Simulation summary

According to DFT (r2SCAN), orthorhombic Fe4SbAs (No. 74) has a D(E) averaged from about 0.4 eV below to about 0.4 eV above EF of 0.497 states/eV per atom, a spin polarization near the Fermi level of -28.22 %, a highest Gamma-point phonon wavenumber of the calculated cell of 301.9 cm^-1, a maximum site-projected spin moment of 2.990 μ_B and a ΔH_mix relative to Fe2As (P4/nmm) and Fe2Sb (P4/nmm) of 28.12 meV/atom. At the DFT (r2SCAN) level, HgMn3STe3 (Amm2) (on the lattice of HgZn3STe3) shows a D(E) averaged from about 0.2 eV below to about 0.2 eV above EF of 0.076 states/eV per atom, a spin polarization near the Fermi level of 34.53 % and a maximum site-projected spin moment of 4.498 μ_B. According to DFT (r2SCAN), Ca2SnGeSe4 (P2/m) (-2.25% biaxial strain in the (001) plane) has a maximum distance from Ca to its first-shell neighbors of 2.978 angstrom and a strain component in the direction normal to (001) of 1.933 %. According to DFT (PBEsol), tetragonal AuTi2 (No. 139) has a D(E) averaged from about 0.2 eV below to about 0.2 eV above EF of 0.504 states/eV per atom, a Fermi velocity averaged over the Fermi surface of 3.814 10⁵ m/s, an isotropic shear modulus μ (Hill approximation) of 54.50 GPa, a polycrystalline Young's modulus (Hill) of 145.8 GPa, a stiffness matrix element C11 of 224.0 GPa and a stiffness matrix element C12 of 79.55 GPa. At the rSCAN level, rhombohedral MgBaTe2 (No. 160) (remark: doubtful: it includes the strain energy of another functional's geometry) shows a formation energy of -1.4 eV atom⁻¹. According to DFT-LDA, cubic Si (elemental silicon) (No. 206) has an atomic volume of 18 A^3/atom. As measured, Si (Ia-3) has a volume of 18.26 Å³/atom (diffraction). According to DFT (PBEsol), tetragonal PbAlRe (No. 107) (remark: without LO-TO splitting) has an ω_max(Γ) of 320 cm^-1. According to DFT (r2SCAN), trigonal Nb2Ta2CN (No. 156) (+2% biaxial strain in the (0001) plane) has an atomic volume of 14 A^3/atom. At the PET-OMat-S (machine-learned potential) level, Li3PO4 (I-42m) shows an isotropic shear modulus μ (Hill approximation) of 43.32 GPa, a polycrystalline Young's modulus (Hill) of 108.6 GPa, a stiffness matrix element C11 of 121.3 GPa, a stiffness matrix element C12 of 35.31 GPa, a stiffness matrix element C13 of 61.53 GPa and a stiffness matrix element C33 of 100.8 GPa. At the optB88-vdW level, tetragonal ZnHg4S5 (No. 119) shows a calculated electronic band gap of 0.0 eV. At the DFT (PBEsol) level, cubic Tl2PtCl6 (thallous chloroplatinate) (No. 225) (remark: without LO-TO splitting) shows an ω_max(Γ) of 347 cm^-1. At the rigid-ion Morse (force field) level, trigonal ZnMgO2 (No. 164) (+1% uniaxial strain along [0001]) shows a ΔE vs. the undeformed cell of 0.818 meV/atom and a uniaxial stress σ (positive in tension) of 2.841 GPa. According to SevenNet-l3i5+D3(BJ) (machine-learned potential), cubic RhNbGe (No. 216) has a longitudinal sound velocity vl (polycrystalline) of 5.143 km s⁻¹, an aggregate shear-wave velocity VS of 1.976 km s⁻¹ and a θD from elastic constants of 257.3 K. According to DFT (r2SCAN), tetragonal SnAl2Te (No. 122) has a formation energy of -0.2 eV atom⁻¹. According to DFT (r2SCAN), monoclinic Mg3LiRbO4 (No. 8) (on the lattice of RbLiCd3O4) (remark: without LO-TO splitting) has an ω_max(Γ) of 526 cm^-1. At the DFT (r2SCAN) level, rhombohedral In3Ga2As2Bi3 (No. 160) (on the lattice of In3Ga2As2Sb3) shows a wavenumber of the lowest-lying optical phonon at the Brillouin zone centre (negative if imaginary) of 18.66 cm^-1.